DFT results

mercuric telluride [F$\bar{4}$3m, cubic] by GGA-PBEsol => shear modulus (VRH average) 14.34 GPa, polycrystalline Young's modulus (Hill) 38.64 GPa, C11 52.95 GPa, C12 36.82 GPa, C44 21.07 GPa, VRH Poisson's ratio 0.347 [measured: shear modulus = 14.7 GPa, Young's modulus = 39.4 GPa (290 K, Hill average from single-crystal stiffnesses), C11 = 53.61 GPa (single crystal, 298 K), C12 = 38.1 GPa (zincblende, 290 K), C44 = 20.4 GPa (single crystal, 290 K), Poisson's ratio = 0.35 (290 K, Hill average from single-crystal stiffnesses)]
Ir1 Li1 O6 Si2 [R3, rhombohedral] by GGA-PBEsol => shear modulus (VRH average) 104.4 GPa, polycrystalline Young's modulus (Hill) 270.3 GPa, C11 411.7 GPa, C12 143.3 GPa, C13 130.8 GPa
CdMg7S6Se2 [P3m1] by MACE-MPA-0 (machine-learned potential) => shear modulus (VRH average) 17.80 GPa, polycrystalline Young's modulus (Hill) 47.91 GPa, C11 78.51 GPa, C12 44.60 GPa, C13 34.62 GPa, C33 82.84 GPa
Co2 Fe5 Ni1 [I4/mmm, tetragonal] by PET-OMat-S (machine-learned potential) => shear modulus (VRH average) 71.38 GPa, polycrystalline Young's modulus (Hill) 187.8 GPa, C11 212.0 GPa, C12 146.8 GPa, C13 147.5 GPa, C33 217.4 GPa
As5 B6 Sb1 [Pm, monoclinic] by PET-OMat-S (machine-learned potential) => shear modulus (VRH average) 107.1 GPa, polycrystalline Young's modulus (Hill) 247.2 GPa, VRH Poisson's ratio 0.154, estimated Vickers hardness (empirical correlation) 16.18 GPa, v$_L$ (polycrystal) 7.038 km s⁻¹, transverse sound velocity v$_t$ of the polycrystalline aggregate 4.502 km s⁻¹
RbHg2GaTe4 [I222], on the lattice of RbHg2InTe4 by r²SCAN => shear modulus (VRH average) 7.29 GPa, polycrystalline Young's modulus (Hill) 17.85 GPa, VRH Poisson's ratio 0.224, v$_L$ (polycrystal) 1.918 km s⁻¹, transverse sound velocity v$_t$ of the polycrystalline aggregate 1.145 km s⁻¹
Ni7 Rh3 [C2/m, monoclinic] by MACE-MPA-0 (machine-learned potential) => shear modulus (VRH average) 94.45 GPa, polycrystalline Young's modulus (Hill) 246.9 GPa, VRH Poisson's ratio 0.307, v$_L$ (polycrystal) 5.853 km s⁻¹, transverse sound velocity v$_t$ of the polycrystalline aggregate 3.088 km s⁻¹, Debye temperature from elastic constants 448.2 K
Ge1 Hg1 Li2 S2 Se2 [Fmm2, orthorhombic], in the Li$_2$HgSiS$_2$Se$_2$ lattice by GGA-PBEsol => shear modulus (VRH average) 14.86 GPa, polycrystalline Young's modulus (Hill) 40.10 GPa, VRH Poisson's ratio 0.349, v$_L$ (polycrystal) 3.641 km s⁻¹, transverse sound velocity v$_t$ of the polycrystalline aggregate 1.752 km s⁻¹
Cr1 Ir1 Zn4 [C2/m, monoclinic] by PET-OMat-S (machine-learned potential) (remark: not the ground state) => shear modulus (VRH average) 65.96 GPa, polycrystalline Young's modulus (Hill) 176.3 GPa, Γ-point frequency of the computational cell's topmost phonon branch 243.9 1/cm, VRH Poisson's ratio 0.337, v$_L$ (polycrystal) 5.194 km s⁻¹, transverse sound velocity v$_t$ of the polycrystalline aggregate 2.578 km s⁻¹
Al2 Ru1 Sr1 [Cmcm, orthorhombic] by MACE-MPA-0 (machine-learned potential) => shear modulus (VRH average) 30.57 GPa, polycrystalline Young's modulus (Hill) 76.50 GPa, VRH Poisson's ratio 0.251, v$_L$ (polycrystal) 4.524 km s⁻¹, transverse sound velocity v$_t$ of the polycrystalline aggregate 2.608 km s⁻¹, Debye temperature from elastic constants 305.8 K
MoCo5Si4 [P4/mmm] by r²SCAN (remark: doubtful) => shear modulus (VRH average) 91.62 GPa, polycrystalline Young's modulus (Hill) 244.0 GPa, C11 350.6 GPa, C12 172.2 GPa, C13 195.9 GPa, C33 345.1 GPa
Cu2 Ga1 In1 O4 [P$\bar{6}$m2, hexagonal] by MACE-MPA-0 (machine-learned potential) => shear modulus (VRH average) 44.06 GPa, polycrystalline Young's modulus (Hill) 118.6 GPa, C11 175.2 GPa, C12 83.52 GPa, C13 87.82 GPa, C33 336.7 GPa